Task: estimate the DFT-PBEsol result for Bi2Al4O9 (Pbam).
Answer: length of lattice vector a 7.693 Å, b-axis length 8.151 Å and c-axis length 5.708 Å
When Bi2Al4O9 (Pbam) is measured, a = 7.72, b = 8.108, c = 5.703 Å (rotating-crystal X-ray diffraction, on the paper's own axes).